Simulation summary

We ran rigid-ion Morse (force field) on ordered Mg$_{0.5}$Zn$_{0.5}$O in R-3m, #166 (-1% uniaxial strain along [0001]) and found that its volume is 9.2 Å³ per atom. When Si$_8$TaTi$_6$Zr in Pmm2, #25 is calculated with MACE-MPA-0 (machine-learned potential), the volume is 15.2 Å³ per atom. When Cu$_2$NiPt in C2/m, #12 is calculated with EAM (force field), the volume is 11.7 Å³ per atom. We ran DFT (PBE) on Be$_2$CdHgTe$_4$ in P3m1, #156 and found that its volume is 29.1 Å³ per atom. When ordered Sn$_{0.125}$Ge$_{0.875}$ in I-42m, #121 is calculated with GFN1-xTB (tight binding), the volume is 25.1 Å³ per atom. We ran PET-MAD-S 1.6 (machine-learned potential) on C$_3$GeSi$_4$ in Pm, #6 and found that its volume is 12.5 Å³ per atom. When C$_2$HfTa in P4/mmm, #123 is calculated with DFT (r2SCAN), the volume is 11.7 Å³ per atom. Measurements on ZrTiSe4 (P2/m) find a volume of 23.13 Å³/atom (diffraction). We ran DFT (PBE) on ZrTiSe4 in P-4m2 and found that its volume is 23.0 Å³ per atom. When ordered In$_{0.5}$Ga$_{0.5}$N in P-4m2, #115 (+4.5% uniaxial strain along [001]) is calculated with SevenNet-l3i5 (machine-learned potential), the volume is 14.0 Å³ per atom. As measured, unstrained KZnF3 (Pm-3m) has a volume of 13.29 Å³/atom (diffraction). We ran PET-OMat-S (machine-learned potential) on perovskite potassium zinc fluoride (-2.25% uniaxial strain along [001]) and found that its volume is 14.0 Å³ per atom. When InAlO3 in R-3 is calculated with MACE-MPA-0 (machine-learned potential), the volume is 10.8 Å³ per atom. We ran PET-OMat-S+D3(BJ) (machine-learned potential) on Cu$_2$O$_8$SSe in Amm2, #38 (-1% biaxial strain in the (001) plane) and found that its volume is 11.5 Å³ per atom. Experimentally, unstrained AlTaO4 (Pbcn) has a volume of 10.06 Å³/atom (diffraction). When AlTaO4 in Pbcn (+2% uniaxial strain along [010]) is calculated with DFT (PBEsol), the volume is 10.1 Å³ per atom. When sodium lanthanum oxide in R-3m, #166 is calculated with DFT-LDA, the volume is 15.3 Å³ per atom. When NaLiV2Se4 in P2/m (+1.5% uniaxial strain along [001]) is calculated with MACE-MPA-0 (machine-learned potential), the volume is 20.5 Å³ per atom. We ran PET-OMAD-S (machine-learned potential) on BeCGeTe in I2$_1$2$_1$2$_1$, #24 (-0.8% uniaxial strain along [100]) and found that its volume is 16.6 Å³ per atom. We ran DFT-LDA on MoReSSe$_3$ in P3m1, #156 (at 4 GPa) and found that its volume is 17.7 Å³ per atom. When CuPd$_5$Sn$_2$ in Pmm2, #25 is calculated with DFT (PBE), the volume is 16.1 Å³ per atom. We ran DFT (PBEsol) on AuCuK$_6$O$_2$ in P-6m2, #187 and found that its volume is 30.2 Å³ per atom. In the lab, unstrained GaAs (F-43m) shows a volume of 22.59 Å³/atom (diffraction). We ran DFT (r2SCAN) on 2H-gallium arsenide (+3.6% uniaxial strain along [11-20]) and found that its volume is 23.2 Å³ per atom. Measurements on AuCu3 (Pm-3m) find a volume of 13.08 Å³/atom (diffraction). When L12 AuCu$_3$ is calculated with DFT-LDA, the volume is 12.4 Å³ per atom. We ran MACE-MPA-0 (machine-learned potential) on Cd$_6$Se$_5$Te in R3, #146 (-2% uniaxial strain along [0001]) and found that its volume is 31.0 Å³ per atom. We ran SevenNet-l3i5+D3(BJ) (machine-learned potential) on AlLa$_2$O$_6$Sc in P4/mmm, #123 and found that its volume is 12.1 Å³ per atom. In the lab, ZnTe (F-43m) shows a volume of 28.22 Å³/atom (diffraction). When rock-salt ZnTe in Fm-3m is calculated with DFT (r2SCAN), the volume is 23.5 Å³ per atom.